First-principles data

According to r2SCAN, Fe<sub>4</sub>Ni (R-3m) has a largest local moment of 2.98 Bohr magnetons, a saturation magnetization of 2.42 T, a modulus of the electron spin polarization P(E<sub>F</sub>) of 55 % and a magnetic energy difference ΔE = E<sub>other</sub> − E<sub>FM</sub> (lowest-energy other order) of 138 meV per magnetic atom. When Fe0.8Ni0.2 (alloy) is measured, the saturation moment per atom is 2.22 μB.
At the r2SCAN level, NiRh<sub>2</sub>F<sub>9</sub> (P321) shows a largest local moment of 1.74 Bohr magnetons, a saturation magnetization of 0.23 T, a modulus of the electron spin polarization P(E<sub>F</sub>) of 100 % and a magnetic energy difference ΔE = E<sub>other</sub> − E<sub>FM</sub> (lowest-energy other order) of 12 meV per magnetic atom.
According to r2SCAN, Ti<sub>4</sub>AgC<sub>3</sub> (P6<sub>3</sub>/mmc) (remark: the magnetic order is undecided) has a largest local moment of 0.05 Bohr magnetons, a saturation magnetization of 0.03 T, a modulus of the electron spin polarization P(E<sub>F</sub>) of 15 % and a magnetic energy difference ΔE = E<sub>other</sub> − E<sub>FM</sub> (lowest-energy other order) of 1 meV per magnetic atom.
At the r2SCAN level, GdAuGa<sub>2</sub> (Cmcm) shows a largest local moment of 7.11 Bohr magnetons, a saturation magnetization of 1.09 T, a modulus of the electron spin polarization P(E<sub>F</sub>) of 19 % and a magnetic energy difference ΔE = E<sub>other</sub> − E<sub>FM</sub> (lowest-energy other order) of 8 meV per magnetic atom.
According to r2SCAN, zircon-type neodymium chromate(V) (remark: 4f moments left out) has a largest local moment of 0.72 Bohr magnetons, a saturation magnetization of 0.00 T and a magnetic energy difference ΔE = E<sub>other</sub> − E<sub>FM</sub> (lowest-energy other order) of -16 meV per magnetic atom. Experiment gives it an ordered moment of 0.66 μB (for Cr, at 2 K, by neutron diffraction, on a powder).
At the r2SCAN+U level, CuCrTeO6 (Pnn2) shows a largest local moment of 2.27 Bohr magnetons, a saturation magnetization of 0.13 T and a modulus of the electron spin polarization P(E<sub>F</sub>) of 100 %.
According to r2SCAN, Mo<sub>7</sub>Cr (R-3m) has a largest local moment of 1.88 Bohr magnetons, a saturation magnetization of 0.00 T, a modulus of the electron spin polarization P(E<sub>F</sub>) of 0.00 % and a magnetic energy difference ΔE = E<sub>other</sub> − E<sub>FM</sub> (lowest-energy other order) of -92 meV per magnetic atom.
According to r2SCAN, Li2MgVSi5O13 (P-1) (remark: the magnetic order is undecided) has a largest local moment of 2.21 Bohr magnetons, a saturation magnetization of 0.00 T and a magnetic energy difference ΔE = E<sub>other</sub> − E<sub>FM</sub> (lowest-energy other order) of -0.3 meV per magnetic atom.
At the r2SCAN+rVV10 level, Rb<sub>2</sub>CrS<sub>3</sub> (C2/c) (remark: the magnetic order is undecided) shows a largest local moment of 1.97 Bohr magnetons, a saturation magnetization of 0.14 T and a magnetic energy difference ΔE = E<sub>other</sub> − E<sub>FM</sub> (lowest-energy other order) of 1 meV per magnetic atom.
According to r2SCAN, La7Ag8ZrO16 (Cm) (remark: the magnetic order is undecided) has a largest local moment of 0.06 Bohr magnetons and a saturation magnetization of 0.02 T.
At the r2SCAN+U level, Ca<sub>4</sub>MnO<sub>5</sub> (R-3m) shows a largest local moment of 4.34 Bohr magnetons, a saturation magnetization of 0.00 T and a magnetic energy difference ΔE = E<sub>other</sub> − E<sub>FM</sub> (lowest-energy other order) of -4 meV per magnetic atom.
At the r2SCAN+U level, Mg<sub>3</sub>SnV<sub>16</sub>O<sub>36</sub> (I4) shows a largest local moment of 0.71 Bohr magnetons, a saturation magnetization of 0.00 T and a magnetic energy difference ΔE = E<sub>other</sub> − E<sub>FM</sub> (lowest-energy other order) of -3 meV per magnetic atom.
According to r2SCAN, NbPt<sub>2</sub>Zn (I4/mmm) (remark: the magnetic order is undecided) has a largest local moment of 0.37 Bohr magnetons, a saturation magnetization of 0.14 T, a modulus of the electron spin polarization P(E<sub>F</sub>) of 5 % and a magnetic energy difference ΔE = E<sub>other</sub> − E<sub>FM</sub> (lowest-energy other order) of 3 meV per magnetic atom.
According to r2SCAN+U, Sr<sub>16</sub>BiSc<sub>7</sub>W<sub>8</sub>O<sub>48</sub> (P-1) (remark: the magnetic order is undecided) has a largest local moment of 0.44 Bohr magnetons, a saturation magnetization of 0.09 T and a magnetic energy difference ΔE = E<sub>other</sub> − E<sub>FM</sub> (lowest-energy other order) of 0.0 meV per magnetic atom.
At the r2SCAN level, Co<sub>5</sub>Al<sub>6</sub> (P-3m1) shows a largest local moment of 0.71 Bohr magnetons, a saturation magnetization of 0.00 T, a modulus of the electron spin polarization P(E<sub>F</sub>) of 0.00 % and a magnetic energy difference ΔE = E<sub>other</sub> − E<sub>FM</sub> (lowest-energy other order) of -6 meV per magnetic atom.
According to r2SCAN+rVV10, Gd<sub>3</sub>GaO (Pm-3m) has a largest local moment of 7.01 Bohr magnetons, a saturation magnetization of 0.00 T, a modulus of the electron spin polarization P(E<sub>F</sub>) of 0.00 % and a magnetic energy difference ΔE = E<sub>other</sub> − E<sub>FM</sub> (lowest-energy other order) of -25 meV per magnetic atom.
At the HSE06 level, Cs<sub>3</sub>FeO<sub>3</sub> (P2<sub>1</sub>/c) shows a largest local moment of 3.70 Bohr magnetons, a saturation magnetization of 0.00 T and a magnetic energy difference ΔE = E<sub>other</sub> − E<sub>FM</sub> (lowest-energy other order) of -40 meV per magnetic atom.
According to r2SCAN, MnFeB (Ima2) has a largest local moment of 2.57 Bohr magnetons, a saturation magnetization of 1.99 T, a modulus of the electron spin polarization P(E<sub>F</sub>) of 6 % and a magnetic energy difference ΔE = E<sub>other</sub> − E<sub>FM</sub> (lowest-energy other order) of 86 meV per magnetic atom.
At the r2SCAN level, quadruple perovskite SmCu3Fe4O12 (remark: 4f moments left out) shows a largest local moment of 3.36 Bohr magnetons, a saturation magnetization of 0.84 T, a modulus of the electron spin polarization P(E<sub>F</sub>) of 89 % and a magnetic energy difference ΔE = E<sub>other</sub> − E<sub>FM</sub> (lowest-energy other order) of 18 meV per magnetic atom.
At the r2SCAN level, Sc4RhIn3 (P4/mmm) (remark: the magnetic order is undecided) shows a largest local moment of 0.39 Bohr magnetons, a saturation magnetization of 0.00 T, a modulus of the electron spin polarization P(E<sub>F</sub>) of 0.00 % and a magnetic energy difference ΔE = E<sub>other</sub> − E<sub>FM</sub> (lowest-energy other order) of -3 meV per magnetic atom.
At the r2SCAN level, LaZrSb (P4/nmm) (remark: the magnetic order is undecided) shows a largest local moment of 0.22 Bohr magnetons, a saturation magnetization of 0.09 T, a modulus of the electron spin polarization P(E<sub>F</sub>) of 2 % and a magnetic energy difference ΔE = E<sub>other</sub> − E<sub>FM</sub> (lowest-energy other order) of 2 meV per magnetic atom.
At the r2SCAN level, AlTi<sub>2</sub>V<sub>2</sub>N<sub>3</sub> (P6<sub>3</sub>/mmc) shows a largest local moment of 0.92 Bohr magnetons, a saturation magnetization of 0.00 T, a modulus of the electron spin polarization P(E<sub>F</sub>) of 0.00 % and a magnetic energy difference ΔE = E<sub>other</sub> − E<sub>FM</sub> (lowest-energy other order) of -53 meV per magnetic atom.
At the r2SCAN level, Bi<sub>2</sub>MgMnO<sub>6</sub> (P2<sub>1</sub>/c) shows a largest local moment of 2.47 Bohr magnetons, a saturation magnetization of 0.00 T and a magnetic energy difference ΔE = E<sub>other</sub> − E<sub>FM</sub> (lowest-energy other order) of -9 meV per magnetic atom.
According to r2SCAN+U, V<sub>3</sub>BO<sub>6</sub> (Pnma) has a largest local moment of 1.51 Bohr magnetons, a saturation magnetization of 0.72 T and a magnetic energy difference ΔE = E<sub>other</sub> − E<sub>FM</sub> (lowest-energy other order) of 2 meV per magnetic atom.